First-principles data

Crystal  Space group  Case  Functional  Result  experiment
CaBaTi2O6  P4/mmm  -  PBE  formation energy -3.09 eV/atom  -
ZrMn6Al3As3  P-6m2  -  SCAN  net magnetic moment 1.02 μB/atom  -
TaWNi6  P-6m2  biaxially strained by -2.4% in the (0001) plane, cell otherwise fixed  LAK  density of states within about 0.2 eV of the Fermi level 0.444 states/eV per atom  -
Ti3VS8  P2/m  -  PBE+D3(BJ)  density of states within about 0.4 eV of the Fermi level 0.376 states/eV per atom; spin polarisation near the Fermi level 30.80 %; largest spin moment on one atom 0.808 μB  -
Zn5S4Se  I-4m2  -  PBEsol  formation energy -0.78 eV/atom  -
Au2GeS3  Imm2  -  LDA  density of states within about 0.2 eV of the Fermi level 0.257 states/eV per atom  -
stannite Cu2ZnSnSe4  -  -0.8% isotropic strain within the (110) plane  PBEsol  strain normal to the (110) plane 0.734 %  -
W2Mo2S7Se  Pm  biaxially strained by -1.5% in the (001) plane, cell otherwise fixed  LDA  hole mass (harmonic mean over directions) 0.759 m_e  -
Cs6CoZnCl10  I-42m  at 3 GPa  PBEsol  net magnetic moment 0.17 μB/atom  -
Ge3C  P-4m2  -  LAK  volume 17.9 Å³/atom  -
Mg3Zn2CdO6  Pm  -2.4% [010] uniaxial strain  r2SCAN  volume 12.4 Å³/atom  -
CaNi2Si  P6_3/mmc  -  PBEsol  volume 16.5 Å³/atom  volume 17.16 Å³/atom (diffraction)
TiMoN  Fdd2  -  r2SCAN  density of states within about 0.4 eV of the Fermi level 0.687 states/eV per atom  -
LaCrGe3  P63/mmc  no spin  PBE  volume 19.0 Å³/atom  LaCrGe3 (P63/mmc): volume 19.20 Å³/atom (295 K, diffraction)
HfTaC2  Pm  -  PBE  formation energy -0.87 eV/atom  -
ZrSe2  -  nanosheet, uniaxially strained by -1.2% along a shortest lattice vector  PBEsol  energy relative to the unstrained cell 1.279 meV/atom; uniaxial stress, positive in tension -0.814 N/m  -